Simulation summary

compound  symmetry  experiment  theory  remark  result
calcium dicarbide-III  C2/m, no. 12  CaC2 (P-1): volume = 16.32 Å³/atom (diffraction)  DFT-LDA  -  average volume per atom 15.1 A^3/atom
triclinic Al1 Ga1 In4 P4 Sb2  P1, No. 1  -  r²SCAN  doubtful  orientationally averaged effective hole mass (harmonic average) 0.147 m_0